According to GGA-PBEsol, β-Si3N4 in P63/m (-1.5% uniaxial strain along [11-20]) (remark: without LO-TO splitting) has a highest-frequency Γ mode without LO–TO splitting of 1047 1/cm. As measured, unstrained Si3N4 (P63/m) has a highest zone-centre phonon of 1047 cm⁻¹ (Raman). According to GGA-PBEsol, La4S2TeSeH4 in C2/m (+1.6% biaxial strain in the (001) plane) (remark: without LO-TO splitting) has a highest-frequency Γ mode without LO–TO splitting of 1077 1/cm. According to HISS, niobium monotelluride in P6₃/mmc (remark: without LO-TO splitting) has a highest-frequency Γ mode without LO–TO splitting of 208 1/cm. At the r2SCAN+D3(BJ) level, RbMgCsF4 in I4mm (remark: without LO-TO splitting) shows a highest-frequency Γ mode without LO–TO splitting of 452 1/cm. At the PET-MAD-S 1.6 (machine-learned potential) level, tantalum monosulfide in I4₁md (remark: without LO-TO splitting) shows a highest-frequency Γ mode without LO–TO splitting of 373 1/cm. At the HISS level, CaHf₂Ir₂ in I4/mmm (remark: without LO-TO splitting) shows a highest-frequency Γ mode without LO–TO splitting of 210 1/cm. At the PET-MAD-S 1.6 (machine-learned potential) level, Zr₂WGe₂Si₄ in C222 (remark: without LO-TO splitting) shows a highest-frequency Γ mode without LO–TO splitting of 344 1/cm. At the MACE-MPA-0 (machine-learned potential) level, W₂NbMo₅ in C2/m (remark: without LO-TO splitting) shows a highest-frequency Γ mode without LO–TO splitting of 256 1/cm. At the HSE06+D3(BJ) level, 2H-tantalum disulphide (+1.5% biaxial strain in the (0001) plane) (remark: without LO-TO splitting) shows a highest-frequency Γ mode without LO–TO splitting of 418 1/cm. As measured, unstrained TaS2 (2H, P63/mmc) has a highest zone-centre phonon of 400 cm⁻¹ (Raman spectroscopy). According to r²SCAN, Sc₃As₂S in Immm (at 10 GPa) (remark: without LO-TO splitting) has a highest-frequency Γ mode without LO–TO splitting of 333 1/cm. According to GGA-PBEsol, YAlF₆ in Fm3̄m (remark: without LO-TO splitting) has a highest-frequency Γ mode without LO–TO splitting of 648 1/cm. At the LDA level, Sn₃GeSe₄ in Pm (remark: without LO-TO splitting) shows a highest-frequency Γ mode without LO–TO splitting of 202 1/cm.